Compound & Symmetry & Case & Functional & Remark & Result & experimental value \\
\hline
hexagonal WC (tungsten carbide) & P$\bar{6}$m2 & WC-type structure, under a constant hydrostatic tension of 2 GPa & RPBE & - & cell length a 2.939 Å; unit-cell edge length c 2.861 Å & WC (hexagonal WC, P-6m2) at ambient pressure: a = 2.906, c = 2.837 Å (ceramic, X-ray diffraction) \\
clean (100) facet of TiC & - & ordered monolayer of the carboxylic acid C5H10O2 (R-COOH → RCOO* + ½ H2, R = butyl) & optB88-vdW on rev-vdW-DF2 geometries & not checked against measurements; a small difference, which magnifies errors & differential reaction energy per molecule from 3.57 to 4.29 molecules/nm² (negative = favorable) -1.4 eV; differential reaction energy per molecule from 4.29 to 5.36 molecules/nm² (negative = favorable) -1.4 eV & - \\
amorphous In-Ga-Zn-O (In:Ga:Zn = 3:2:1) & - & O atom (bonded to 1 In, 1 Ga and 1 Zn; 3.98 Å from the defect) at an O vacancy (charge 0; the missing O was bonded to 2 In, 1 Ga and 1 Zn; nearest metals Zn at 1.5 Å, Ga at 1.7 Å, In at 2.2 Å, In at 2.7 Å and In at 3.2 Å) & LAK on r2SCAN geometries & such values missed their lab check; a learned potential made the glass & oxygen-17 quadrupolar coupling C_Q 6.31 MHz & - \\
AsH3 adsorbed on Ge(100)-(2×1), with one OH and one H on each dimer, and every OH on the same side of the row & - & coverage 0.78 per nm², intact & r2SCAN+rVV10 & - & smallest interatomic distance between non-bonded adsorbate As and surface H atoms 2.57 Å; largest adsorption-induced change in As-H bond length -0.008 Å & - \\
monoclinic hafnia & P2$_1$/c & $\mathrm{Ba_{Hf}}$–$\mathrm{V_{O}}$ pair, O site, CN = 3 (Hf), d$_{avg}$ = 2.08 Å, M = 0 μB (q = -2), 1 μB (q = -3) & r2SCAN & one charge would lose its carrier to a band; this method missed its lab check & (-3/-2) defect level above the top of the valence band 4.74 eV; (-3/-2) defect level below the bottom of the conduction band -0.16 eV & - \\
rutile germania & P4$_2$/mnm & $\mathrm{V_{Ge}}$–$\mathrm{H_{i}}$ pair, charge -3, Cs symmetry, atom: the defect's H, with 1 O as neighbours & r2SCAN & - & single-atom spring constant k$_{max}$ along the stiffest direction with all other atoms clamped 39.7 eV/Å²; self-force constant along the middle principal axis with the rest of the lattice frozen 5.00 eV/Å²; minimum principal value of the onsite force-constant tensor Φ$_{ii}$ (all other atoms clamped) 0.63 eV/Å²; ΔZPE (H − D, harmonic approximation) 85 meV & - \\
alpha-aluminum oxide & R$\bar{3}$c & $\mathrm{Zn_{Al}}$–$\mathrm{V_{O}}$ pair, charge +2, spin 1/2, about C1 symmetry, nucleus: O with 3 Al at 1.85 to 1.99 Å and 1 Zn at 1.90 Å, 3.87 Å from the atom with the most spin, mean of 2 alike & r2SCAN on HSE06 geometries & in a test radical the isotropic part was over 25% off the all-electron value & ¹⁷O A$_{iso}$ -30.4 MHz; anisotropic ¹⁷O hyperfine coupling constant b (A∥ = a + 2b) -28.3 MHz & - \\
the reaction MoH2Cp2* → MoH2(cyclo[CCHCHCHCH])(Cp)* + H* on Mo(110) precovered with 11.4 H per nm² & - & 1.75 nm² cell & harmonic transition-state theory on RPBE//rev-vdW-DF2 & an adsorbate's ring lies on the surface, and has nearly left its metal; an adsorbed state may be short-lived; the barrier may be far too high, as the path may not begin at the reactant's lowest pose; may be too fast, as any rise to the separated fragments isn't counted & decadic logarithm of the forward rate coefficient in s⁻¹ at 200 °C 3.9; decadic logarithm of the forward rate coefficient in s⁻¹ at 300 °C 5.5; decadic logarithm of the forward rate coefficient in s⁻¹ at 400 °C 6.7 & - \\